| compound | symmetry | lab value | method | remark | result |
|---|---|---|---|---|---|
| GaAl5O9 | P-3 | - | HSE06 | - | calculated Eg^dir 7.19 eV; calculated band gap with SOC 7.17 eV |
| Bi2NiO6 | P42/mnm | - | r2SCANh | - | calculated Eg^dir 0.47 eV; density ρ 8.53 g/cc; decomposition energy ΔEd (compound minus competing phases) 42 meV per atom |
| CsLiAl3SbTe4 | Pmm2 | - | HSE06 | - | calculated Eg^dir 1.82 eV; calculated band gap with SOC 1.67 eV |
| Ba4TaN4 | P-1 | - | HSE06 | - | calculated Eg^dir 0.72 eV; calculated band gap with SOC 0.55 eV |
| P2SnZn | Cm | P2SnZn (chalcopyrite, I-42d): band gap = 1.45 eV | HSE06 | - | calculated Eg^dir 1.20 eV |
| Ac2S3 | Pnma | Ac2S3 (cubic Ce2S3 type, I-43d): density = 6.75 g/cm³ (X-ray density from lattice constants, X-ray diffraction) | HSE06 | - | calculated Eg^dir 2.12 eV; calculated band gap with SOC 2.04 eV; density ρ 6.62 g/cc; decomposition energy ΔEd (compound minus competing phases) -70 meV per atom |
| HoAsO4 | I41/a | - | HSE06 | 4f levels left out | calculated Eg^dir 6.10 eV; calculated band gap with SOC 6.09 eV |
| GaGdIn6Se20 | P1 | - | HSE06 | - | calculated Eg^dir 2.08 eV |
| AgKO5Y2 | P4/mbm | - | HSE06 | - | calculated Eg^dir 2.06 eV |
| alpha-O8W2Zr | - | band gap = 4.0 eV | HSE06 | - | calculated Eg^dir 5.27 eV; calculated band gap with SOC 5.17 eV |
| O3W | P6cc | O3W (P21/c): smallest direct gap = 3.5 eV (direct optical gap, photoelectrochemical) | HSE06 | - | calculated Eg^dir 3.06 eV |
| MgGeN2 | I-42d | MgGeN2 (Pna21): band gap = 4.28 eV (film, optical transmittance) | HSE06 | - | calculated Eg^dir 4.00 eV |
| O2Ti | Cmcm | O2Ti (anatase, I41/amd): smallest direct gap = 3.5 eV | HSE06 | - | calculated Eg^dir 4.13 eV |
| AsNbRu | F-43m | - | HSEsol | - | calculated Eg^dir 2.47 eV; calculated band gap with SOC 0.96 eV; density ρ 8.86 g/cc; decomposition energy ΔEd (compound minus competing phases) 7 meV per atom |
| 2H-MoS2 | P63/mmc | - | HSE06 | - | calculated Eg^dir 2.15 eV |
| delafossite CuLaO2 | - | - | HSE06 | - | calculated Eg^dir 3.94 eV; calculated band gap with SOC 3.85 eV |